Calculated properties

DFT (r2SCAN) gives orthorhombic ScBC (space group Cmcm) a shear modulus of 105 GPa and a Young's modulus of 257 GPa.
DFT (r2SCAN) predicts that CaTiO3 (space group R-3) (no spin) has a shear modulus of 65.9 GPa and a Young's modulus of 173 GPa. Experimentally, CaTiO3 (Pnma) has a shear modulus of 106 GPa (ultrasonic interferometry).
DFT (r2SCAN) gives orthorhombic strontium gallium nitride (Sr₂GaN) (space group Cmcm) a net moment of 0.00 μB/atom.
DFT (r2SCAN) predicts that trigonal Sc₆MgSi₂Se₁₄ (space group P3) has an energy of formation of -1.43 eV/atom.
r²SCAN+rVV10 gives monoclinic Pb₃AsI₃ (space group P2₁/m) an energy of formation of -0.52 eV/atom.
r²SCAN+rVV10 gives white P (space group P1̄) a volume of 26.1 Å³/atom. Measurements on it find a volume of 26.47 Å³/atom (158 K, diffraction).
DFT (r2SCAN) gives a (022̄7)-oriented surface of trigonal yttrium zirconium nitride (Y₃Zr₂N₄) (space group P3̄m1) a work function of 2.57 eV.
DFT (r2SCAN) predicts that a (101)-oriented surface of tetragonal copper mercury aluminum sulfide (CuHg₂AlS₄) (space group I4̄2m) has a surface energy of 0.33 J/m2.
hybrid DFT (HSE06) predicts that tetragonal Sr₂H₂ICl (space group P4mm) has a theoretical band gap of 4.73 eV.
r²SCAN+DMFT at 600 K with a fixed double counting gives Zn2V4O9 (space group P-1) (double counting: fixed, bands: r2scan, kelvin: 600) a magnetic ions' share of the states at the poorer edge of the gap by DMFT, taken as 0 if there is no gap or a wide band sets it of 0.00 %.
DFT (r2SCAN) predicts that a (111)-oriented surface of Ru₂Y₂O₇ pyrochlore (remark: may be polar) has a surface energy of 1.30 J/m2.
r²SCAN+rVV10 predicts that α-ZrNI (space group Pmmn) has an energy of formation of -1.67 eV/atom.
r²SCAN+rVV10 gives a (213)-oriented surface of tetragonal Cu₂AgSbTe₄ (space group I4̄2m) a surface energy of 0.45 J/m2.
diffusion Monte Carlo on cohesion (with LDA's fixed nodes) gives rhombohedral LiSbTeO₆ (space group R3) a cohesive energy by diffusion Monte Carlo of 3.91 eV per atom.
r²SCAN+rVV10 predicts that rhombohedral BaZrB₂O₆ (space group R3̄c) has a volume of 13.0 Å³/atom. In the lab, BaZrB2O6 (R3c) shows a volume of 13.07 Å³/atom (diffraction).
AFQMC on cohesion (with the RPA's size correction) gives α-LiSiON a cohesive energy by AFQMC of 5.57 eV per atom and a share of the cohesive energy that comes from correlation of 33 %.
DFT (r2SCAN) gives the (011) surface of Y3Rh (space group Pnma) a surface energy of 1.13 J/m2.
PBEsol+DMFT at 600 K gives triclinic BiMnO₅As (space group P1̄) a magnetic ions' share of the states at the poorer edge of the gap by DMFT, taken as 0 if there is no gap or a wide band sets it of 0.00 %.
r²SCAN+rVV10 gives cubic barium zirconium sulfide (Ba₆ZrS₈) (space group Fm3̄m) a volume of 32.7 Å³/atom.
DFT (r2SCAN) gives Mn6Co6Ga3Ge (space group R3m) a largest atomic moment of 3.37 μB, a magnetisation of 0.79 T, a size of the spin polarisation at Fermi level of 79 % and a lead of parallel spins over the best other order of -73.6 meV per magnetic atom.
DFT (r2SCAN) gives a (001)-oriented surface of monoclinic lanthanum titanium oxide (LaTi₆O₁₂) (space group C2/m) a work function of 2.55 eV.
a learned potential, on a structure that it relaxed and DFT didn't predicts that TiCrAs (space group P-62m) (partner: GaN(10-10)) has a work of adhesion to GaN(10−10) by a learned potential, on a structure that it relaxed and DFT didn't of 1.95 J/m², a wetting ratio with GaN(10−10) by a learned potential, on a structure that it relaxed and DFT didn't of 0.42 and an energy of the interface with GaN(10−10) by a learned potential, on a structure that it relaxed and DFT didn't of 2.45 J/m².
DFT (r2SCAN) predicts that montroydite (HgO) has a shear modulus of 14 GPa and a Young's modulus of 37 GPa.
DFT (r2SCAN) predicts that cubic potassium hafnium fluoride (K₂HfF₆) (space group Fm3̄m) has an energy of formation of -3.62 eV/atom.